Computed values

Within DFT (PBEsol), Rb2ZnH4 [I4/mmm] (remark: without LO-TO splitting) is found to have a highest optical phonon frequency at Γ of 1097 cm-1. AuBa2Cu [No. 160] (under uniaxial strain of -1.2% in the [1-100] direction) was studied in TM, where its computed VBM–CBM gap equals 0.0 eV. Within DFT (PBEsol), AlCrCu2O4 [No. 12] (remark: doubtful) is found to have a directionally averaged hole effective mass (harmonic mean) of 2.972 m_0. Within MACE-MPA-0 (machine-learned potential), LaGaSeS [Pm] is found to have a lowest Γ-point phonon frequency excluding acoustic modes (imaginary reported as negative) of 82.50 cm-1. ordered Ta2.5Nb0.5C2 [No. 83] (at a pressure of 1.5 GPa) was studied in r2SCAN meta-GGA, where its dilatation ΔV/V equals -0.507 %. Within PET-OMat-S (machine-learned potential), CoMnN2Zn6 [No. 139] is found to have an atomic volume of 13 Å³ per atom. ordered LaW2PbSi0.5Ge0.5C [No. 107] was studied in DFT (PBEsol), where its computed VBM–CBM gap equals 0.0 eV. Within rVV10, Mg3Sc4Zr [No. 123] (remark: doubtful: it includes the strain energy of another functional's geometry) is found to have a formation energy from the elements of 0.0 eV atom⁻¹. Within MACE-MPA-0 (machine-learned potential), Mg3NCl2I [Pm] is found to have an atomic volume of 24 Å³ per atom. BCuTi [No. 63] (biaxial ε∥ = -0.75%, (001) plane) was studied in MACE-MPA-0 (machine-learned potential), where its strain energy equals 1.198 meV/atom and its average in-plane normal stress (+ tensile, − compressive) equals -2.373 GPa. Within r2SCAN+SOC, AgPt5 [No. 65] is found to have a density of states within about 0.2 eV of the Fermi energy of 1.049 states/eV per atom. Within r2SCAN meta-GGA, MgTe6Zn5 [No. 156] (biaxial ε∥ = -0.8%, (10-10) plane) is found to have a strain energy of 1.046 meV/atom and an average in-plane normal stress (+ tensile, − compressive) of -0.718 GPa. Within WC, AsC2PTi4 [No. 187] is found to have a density of states within about 0.2 eV of the Fermi energy of 0.643 states/eV per atom. Within DFT (PBEsol), F6InNaSi [No. 149] is found to have a computed lowest direct band-gap energy E_dir of 4.525 eV. Within DFT (PBEsol), Ag3In [P63/mmc] is found to have a density of states within about 0.2 eV of the Fermi energy of 0.297 states/eV per atom. Within DFT (PBEsol), CV [No. 63] is found to have an atomic volume of 8 Å³ per atom. Experimentally, CV (Fm-3m) has a volume of 9.14 Å³/atom (diffraction).